r2SCAN gives cubic PtCdIn [No. 216] an imaginary part of the interband dielectric function averaged over 800–2500 nm of 27.1, a mean absorption cross section per unit volume of a small sphere in water at wavelengths from 700 to 1350 nm of 2.2 μm² per μm³ and a mean absorption cross section per unit volume of a small sphere in water at wavelengths from 400 to 700 nm of 29.8 μm² per μm³.
r²SCAN+rVV10 predicts that orthorhombic CsGeCl3 [No. 36] has an average LO phonon energy of 25 meV and a zero-frequency permittivity ε(0) used in polaron modelling of 11.4.
r2SCAN gives tetragonal TiZnAl2 [No. 123] a total magnetic moment per atom of 0.00 μB/atom.
r2SCAN predicts that monoclinic Ba8Zr3O14 [No. 13] (temperature: 300) has a 4-phonon to total scattering rate ratio for heat-carrying modes (phonon BTE, r2SCAN, 300 K) of 15 % and a Λ50 at 300 K (phonon BTE, r2SCAN) of 4.1 nm.
r²SCAN+rVV10 predicts that orthorhombic RbHgCl2 [No. 65] has an ω_max(Γ) without LO-TO splitting of 303 cm^-1, a wavenumber of the most intense Raman band in the 120–400 cm⁻¹ region of 174 cm^-1, a scattering efficiency S of the strongest band at Raman shifts from 120 to 400 cm⁻¹ of 281.6 10⁻⁹ per cm and steradian, a total Raman scattering efficiency in the 120–400 cm⁻¹ range (excluding LO modes) of 428.6 10⁻⁹ per cm and steradian and a peak area of the strongest Raman mode in the 120–400 cm⁻¹ region normalized to the area of the entire spectrum of 43 %.
HSE06 gives rhombohedral ZnAl3HfN5 [No. 160] a computed band gap Eg of 0.76 eV.
r2SCAN gives GaB2P3O12 [I-4] a formation enthalpy of -2.41 eV/atom.
HSE06 gives orthorhombic HgBr2 [No. 36] a computed band gap Eg of 3.45 eV. As measured, HgBr2 (Cmc21) has a band gap of 3.6 eV (diffuse reflectance).
HSE06 gives Ruddlesden-Popper Ba2ZrS4 a computed band gap Eg of 1.37 eV.
r2SCAN gives orthorhombic YNiPb [No. 62] a density of 9.31 g/cm^3, a decomposition energy (negative if stable) of -4 meV per atom, an energy of cohesion of 4.37 eV/atom and a density of states at the Fermi level of 0.49 per eV per atom.
HSE06 predicts that cubic Ca3YSbTe3 [No. 221] has an atomic volume of 31.5 Å3/atom.
r²SCAN+rVV10 gives AlB2-type LuSi2 a total magnetic moment per atom of 0.00 μB/atom.
derived from G0W0@r²SCAN gives rhombohedral SnSb2Br2 [No. 166] (start: r²SCAN) a computed absolute difference between the G0W0 band gap and 0.95 eV of 0.09 eV.
HSE06 gives zircon-type PrVO4 (remark: 4f levels left out) a computed band gap Eg of 4.53 eV. In the lab, it shows a band gap of 3.06 eV (optical absorption).
r²SCAN+rVV10, harmonic predicts that chalcopyrite-type ZnGeP2 (element: Ge) has a r2SCAN frequency of the lowest optical mode at Γ (negative values denote imaginary frequencies) of 100 cm^-1, a highest optical phonon frequency at the Gamma point calculated with r2SCAN without LO/TO splitting of 398 cm^-1, a lowest wavenumber of the cell-doubling phonons calculated with r2SCAN (negative if imaginary) of 79 cm^-1, a most negative vibrational frequency with the r2SCAN meta-GGA (0 if all frequencies are real) of 0 cm^-1, a maximum phonon wavenumber at the r2SCAN level of 405 cm^-1 and an average phonon frequency (r2SCAN) of 248 cm^-1. Measurements on ZnGeP2 (I-42d) find a highest zone-centre phonon of 399 cm⁻¹ (optical phonon spectroscopy).
r²SCAN linear response, Monte Carlo predicts that α-MnSe (transition: Néel) has a T_N (linear response) of 137 K. Experimentally, MnSe (Fm-3m) has a Néel temperature of 130 K (roughly, in a sample partly turned to the NiAs type, by neutron diffraction).
r2SCAN predicts that cubic BaRh4Sb12 [No. 204] has an atomic volume of 24.6 Å3/atom.
r²SCAN+rVV10 gives rhombohedral PbGeF6 [No. 166] a density of 6.52 g/cm^3, a decomposition energy (negative if stable) of -97 meV per atom and an energy of cohesion of 4.29 eV/atom.
r2SCAN predicts that tetragonal KCu2S2 [No. 139] has a r2SCAN square-wire resistivity ρ (w = 8 nm, T = 300 K) of 52.2 μΩ-cm.
r2SCAN predicts that rhombohedral ThCoH6 [No. 166] has an atomic volume of 8.4 Å3/atom.
r²SCAN+rVV10 gives monoclinic CuSe2Br [No. 14] a total magnetic moment per atom of 0.00 μB/atom.
r²SCAN+rVV10 gives orthorhombic Sr2GaSn [No. 38] an atomic volume of 32.5 Å3/atom.
r²SCAN+rVV10 gives rhombohedral SnHPO3 [No. 146] a computed smallest valence-to-conduction band separation at the same k-point of 4.65 eV.
r2SCAN gives hexagonal Ni3ZnGa2 [No. 191] a total magnetic moment per atom of 0.00 μB/atom.
r2SCAN gives tetragonal LiCa3Al8 [No. 115] a flat-surface solar absorptance of 32 %, a plasmonic figure of merit −ε′/ε″ at 633 nm of 0.56, an optical reflectance for 633 nm light of 62 %, a T_vis (daylight, 10 nm thick film) of 30 %, a polarization-dependent reflectance difference (633 nm) of 1 points and a ratio of the two largest principal plasma energies (smaller/larger) of 1.
the learned potential PET-OMATPES, at its own relaxed structure and not DFT's gives GdOsH8 [I4mm] a volume after relaxation with a machine learning potential of 8.19 Å3/atom, an E_f (MLIP energies, MLIP-relaxed geometries) of -0.276 eV/atom and an energy relative to competing phases from a machine-learning potential at its own optimized geometries of 57 meV per atom.
HSE06 gives LiZnI6Br [P1] a computed smallest valence-to-conduction band separation at the same k-point of 1.95 eV.
PBEsol with independent particles and HSE06's gap, at long wavelengths gives orthorhombic CaHfS3 [No. 63] (gap: HSE06, wavelength: 589, thickness: 500) a n(0) (IPA) of 2.85 and a long-wavelength birefringence in the independent-particle approximation of 0.223.
phonons alone in r²SCAN, at 300 K gives hexagonal ZrBeSi [No. 187] a mean free path of conduction electrons at 300 K with the r2SCAN meta-GGA of 39.6 nm.
r2SCAN gives hexagonal HfPb2 [No. 180] an atomic volume of 24.7 Å3/atom.
PBE gives tetragonal CeIr3As [No. 99] an atomic volume of 18.3 Å3/atom.
HSE06 gives tetragonal GeF2 [No. 92] a computed band gap Eg of 5.24 eV.